Calculated properties

formula; symmetry; system; theory; result; measured
AgAlSiSe4; I-4; -2% uniaxial strain along [001]; HISS; calculated direct band gap 3.711 eV; -
orthorhombic MgZn3O4; Cmmm; uniaxial strain ∥ [100]: -3.6%, transverse dimensions constant; HSE06; calculated direct band gap 3.375 eV; Mg0.25Zn0.75O (alloy, wurtzite, P63mc): band gap = 3.8 eV (film, 300 K, optical absorption)
rhombohedral Mg3Hg2Te5; R3m; -; HSE06; "calculated direct band gap 1.183 eV; harmonic mean of the directional hole effective masses 0.222 mₑ"; -
rhombohedral MgCd3Se4; R3m; -; MS1; calculated direct band gap 1.293 eV; -
HfGeO4; Cmmm; +2% biaxial strain in the (001) plane; HSE06; calculated direct band gap 3.301 eV; -
monoclinic yttrium orthoniobate; P2/c; in the InNbO4 lattice; optB86b-vdW; calculated direct band gap 3.625 eV; unstrained YNbO4 (C2/c): optical gap = 4.1 eV (absorbance spectrum)
trigonal stannic oxide; P3221; -; M06-HF; calculated direct band gap 10.51 eV; SnO2 (rutile, P42/mnm): band gap = 3.5 eV
trigonal Pb2HgZnS4; P3m1; in the Cd2HgZnS4 lattice; HSE06; calculated direct band gap 1.551 eV; -
chalcopyrite magnesium germanium diphosphide; -; P = 1.5 GPa; Hartree-Fock+SOC; calculated direct band gap 7.494 eV; MgGeP2 (sphalerite, F-43m) at ambient pressure: band gap = 2.0 eV
chalcopyrite copper indium disulfide; -; +3% (001) biaxial strain, out-of-plane dimension fixed; evGW0@r2SCAN; calculated direct band gap 0.322 eV; unstrained CuInS2 (chalcopyrite, I-42d): band gap = 1.53 eV (300 K)
tetragonal SiGe3O8; P-4; (001) plane strained biaxially by -1.2%; HSE06; "calculated direct band gap 6.202 eV; E(ε) − E(0) 0.579 meV/atom; average in-plane normal stress (+ tensile, − compressive) -0.481 GPa"; -
tetragonal Cs2CaCdSb2; P-4m2; -; AM05; calculated direct band gap 0.767 eV; -
N2S3O; Cc; at 8 GPa; HSE06+D3(BJ); calculated direct band gap 2.943 eV; -
monoclinic Cu2HgSiSeTe3; Cm; -3.6% [100] uniaxial strain; HLE17; calculated direct band gap 0.469 eV; -
tetragonal RbLiWO4; I-4; -2.4% [001] uniaxial strain; mTASK; calculated direct band gap 6.899 eV; -
cubic Rb2HgTe; Fm-3m; in the K2HgTe lattice; HSE06; calculated direct band gap 2.686 eV; -
Ga2Se3; I41md; -1.2% biaxial strain in the (001) plane; evGW0@r2SCAN; calculated direct band gap 3.339 eV; unstrained Ga2Se3 (α, sphalerite, F-43m): smallest direct gap = 2.1 eV
rhombohedral magnesium scandium selenide; R-3m; -; HSE06+D3; calculated direct band gap 2.790 eV; MgSc2Se4 (Fd-3m): optical gap = 2.3 eV (a weak edge, below a stronger one near 2.8 eV, at 295 K, from a Tauc plot of absorption, on a powder)
tetragonal ScZrTaO6; P42nm; -; LMBJ; calculated direct band gap 4.716 eV; -
Cu2CdGeS2Se2; Fmm2; -3.6% biaxial strain in the (001) plane; r²SCAN; calculated direct band gap 0.498 eV; -
orthorhombic In2GaAl3P6; C222; -; PBEsol+D3; calculated direct band gap 1.751 eV; -
cubic Cs2OsZnC6N6; Fm-3m; -; DD-r2SCANH; "calculated direct band gap 7.258 eV; median photon energy hν for optical transitions 11.43 eV"; -
luzonite-type In3GaAs4; P-43m; -; HSE06; calculated direct band gap 0.501 eV; In3GaAs4 (alloy, F-43m): band gap = 0.57 eV (13 K, photoluminescence)
WSTe; R3m; at 3 GPa; HSE06+D3(BJ); calculated direct band gap 2.034 eV; -
orthorhombic digold trioxide; Fdd2; -; LDA; calculated direct band gap 1.280 eV; -
monoclinic ScGaN2; P2/m; (100) plane strained biaxially by -1.2%; r²SCAN; calculated direct band gap 1.749 eV; -
cubic Cs2SCl6; Fm-3m; -; DD-r2SCANH; calculated direct band gap 4.247 eV; -
tetragonal Mg2AgGaTe4; I-42m; -; r²SCAN; calculated direct band gap 1.714 eV; -
tetragonal BaCaAg2Te2F2; P4mm; P = 2 GPa; WC; calculated direct band gap 1.157 eV; -
triclinic Y2Cl2I3Br; P1; in the Sc2Cl2I3Br lattice; HSE06+D3(BJ); calculated direct band gap 3.343 eV; -
orthorhombic Cu2ZnSnS2Te2; Fmm2; P = 4 GPa; HISS; calculated direct band gap 0.965 eV; -
trigonal ScCu2GaO4; P-3m1; P = 12 GPa; HSE06; calculated direct band gap 3.777 eV; -